First-principles data

formula, space group, observed, theory, remark, result
O₈Ti₃Zn₂, C2/m, -, r²SCAN, -, net magnetic moment μ 0.00 μ_B/atom
Mg3Si2O5(OH)4, P63cm, -, the Bethe-Salpeter equation (on r2SCAN's bands), -, total oscillator strength f_tot of the first bright exciton 1.35 per nm³; singlet–triplet energy gap ΔEST 143.5 meV; lowest bright exciton oscillator strength for optimally polarised light 2.0 per nm³; Eb^BSE (lowest singlet exciton) 0.860 eV; splitting between the lowest singlet and the lowest bright exciton 9 meV; splitting between the lowest singlet and the first non-dark singlet 9 meV
BO₃Rh, R3̄c, -, r²SCAN, -, static dielectric constant 8.5
La₂LuSb₂Y, P4̄m2, -, r²SCAN, the magnetic order is undecided, maximum magnetic moment on an individual atom 0.14 μB; saturation magnetic polarisation Js 0.02 T; magnitude of the spin polarization at the Fermi level 48 %; energy change from FM to the most stable non-FM ordering 4 meV per magnetic atom
KZnScTe3, Cmmm, -, r²SCAN, without LO-TO splitting, ω_max(Γ) 239 1/cm
Bi₂IInSe₄, R3m, -, HSE, -, calculated electronic band gap 1.33 eV
CdInNi₃S₂, R3̄m, -, GGA-PBEsol, -, "ρph(300 K) along the most conductive axis 19.24 uOhm cm; ρ_max/ρ_min over crystal directions 1.57; electron-phonon resistivity at 77 K in the Ziman approximation 3.41 uOhm cm; relative temperature coefficient of the electron-phonon resistivity, d(ln ρ)/dT, at 300 K 0.37 % per K; electron momentum relaxation time at 300 K (Drude model) 18.9 fs; ħω_p (PBEsol) 3.44 eV"
CaH₆IrLi, R3m, -, r²SCAN, -, ΔEf -0.51 eV per atom
SrPtRh2O6, C2/c, -, Boltzmann equation in r2SCAN, -, "r2SCAN BTE lattice thermal conductivity at 300 K, averaged over x, y and z 16.67 W/(m·K)"
BaO₆PbZr₂, R3, -, r²SCAN, -, ΔEf -3.15 eV per atom
ClIZr, P2₁/m, -, "a calculation of effective masses (r2SCAN on HSE06+D3's structure, without spin-orbit coupling)", -, "minimum directional electron effective mass 0.37 m_e; heaviest principal electron mass 8.66 m_e; m*_DOS,e 2.64 m_e; splitting between the lowest and next conduction bands at the conduction band minimum 1.41 eV; minimum energy separation to the next conduction band for states near the CBM 1.12 eV; ⟨mh*⟩ 0.86 m_e"
MoO₆U, R3, MoO6U (P21/c): volume = 16.21 Å³/atom (diffraction), r2SCAN+rVV10, -, average volume per atom 13.9 Å3/atom
Cd₂ErGa₂, I4/mmm, -, "PBEsol, at 300 K with vibrations", -, V(300 K) from PBEsol including phonons 20.48 Å3/atom
Br₃GeLi, P6₃, -, DD-r2SCANH with spin-orbit coupling, -, calculated electronic band gap 3.89 eV
SSe₂Y, Cmcm, -, vdW-DF3-opt2, -, average volume per atom 21.8 Å3/atom
AgBa₂F₇, P1̄, -, "G₀W₀@r2SCAN, before the exciton", -, "calculated Eg (G0W0, no excitonic correction) 3.79 eV"
GeNi₃Ti₂, P6₃/mmc, -, r²SCAN, -, ΔEf -0.52 eV per atom
BaSnTeS, P4/nmm, -, r2SCAN+rVV10 with independent particles and HSE06's gap, -, IPA optical dielectric constant 17.59; variation of the optical absorption onset with polarisation 0.32 eV; photovoltaic efficiency limit for an absorber thickness of 500 nm 31.1 %; α at λ = 589 nm 70.56 per μm
CaZn2As2, P-3m1, -, HSE, without LO-TO splitting, ω_max(Γ) 217 1/cm
Li₃S₄Sb, Pmn2₁, -, r2SCAN+rVV10, -, calculated electronic band gap 2.62 eV
B₃NaO₈W, P1, -, r²SCAN, -, net magnetic moment μ 0.00 μ_B/atom
BiSb, R3m, "BiSb (R-3m): density = 8.392 g/cm³ (284.15 K, specific gravity of Bi-Sb alloy)", r2SCAN+D4, -, mass density 8.21 g/cm³; decomposition energy (negative if stable) -9 meV/atom; total density of states (TDOS) at EF 0.02 per eV per atom
F₅H₂NO, Pm, -, BSE on r2SCAN, -, nitrogen K-edge XANES linear dichroic signal 25.574 Mb; BSE depth of the lowest-energy N K-edge XAS peak below the CBM 6.6 eV
LiMoNaO₄, Imma, -, r²SCAN, -, static dielectric constant 18.2